Calculations on CrCu2K2Te4 (C2/m) with DFT-PBEsol yield a volume of 26 Å³ per atom.
Calculations on ZnAuNi2 (P4/mmm) (under 7.5 GPa pressure) with HISS (remark: doubtful: the cell isn't fully relaxed) yield a density of states within about 0.2 eV of the Fermi level of 0.251 states/eV per atom, a spin polarisation near the Fermi level of -13.19 % and a largest spin moment on one atom of 0.994 μB.
With SCAN+rVV10, we obtain for Sn2InPd3 (P4mm) (remark: doubtful: it includes the strain energy of another functional's geometry) a formation energy of -0.4 eV per atom.
With SevenNet-0 (machine-learned potential), we obtain for HfO2 (Pbcn) (-0.75% uniaxial strain along [001]) a volume of 12 Å³ per atom. Experiment gives unstrained HfO2 (P21/c) a volume of 11.53 Å³/atom (diffraction).
With rev-vdW-DF2, we obtain for ordered WVS0.5Te3.5 (P3m1) (biaxially strained by +1% in the (0001) plane) a volume of 25 Å³ per atom.
With GAM, we obtain for ordered Ta0.5Nb1.5CN (P3m1) a volume of 11 Å³ per atom.
With DFT-PBEsol, we obtain for NbVO4 (Pmc21) a density of states within about 0.4 eV of the Fermi level of 0.552 states/eV per atom, a spin polarisation near the Fermi level of 77.96 %, a shear modulus (Hill average) of 23.50 GPa, a Young's modulus (Hill average) of 63.25 GPa, a largest spin moment on one atom of 1.359 μB and a Poisson's ratio (Hill average) of 0.346.
With DFT (r2SCAN), we obtain for PdWZr6 (I4/mmm) a formation energy of -0.1 eV per atom.
Calculations on AgSrBaAs (F-43m) with DFT (LDA) yield a volume of 28 Å³ per atom.
Calculations on WZrCaO6 (P312) with DFT (r2SCAN) yield a bulk modulus of 110 GPa.
Calculations on Cu5NiCo4 (P3m1) with DFT (r2SCAN) yield a formation energy of 0.1 eV per atom.
Calculations on rhombohedral BiBaO3 (applied [0001]–[11-20] shear of +1.2%) with hybrid DFT (HSE06) (remark: doubtful: the cells may differ in a second way, such as a distortion that only some of them made, so their differences needn't come from the stated change) yield a mean distance to the nearest neighbour of 2.246 Å, a shortest distance from Ba to its first shell of neighbours of 2.685 Å and a longest distance from Ba to its first shell of neighbours of 2.793 Å.
Calculations on CuAsSe4 (C2/m) with rev-vdW-DF2 yield a formation energy of 0.0 eV per atom.
Calculations on In2F3 (C2/m) (biaxially strained by +0.75% in the (001) plane) with DFT (r2SCAN) yield a volume of 18 Å³ per atom.
With hybrid DFT (HSE06), we obtain for GaIrCaSrO6 (Cm) (+2% [001] uniaxial strain) a largest spin moment on one atom of 1.237 μB.
Calculations on Nb3HfC2P2 (P3m1) (lattice parameters set to TiNb3C2P2 values) with HSE12s+SOC yield a theoretical band gap of 0.0 eV.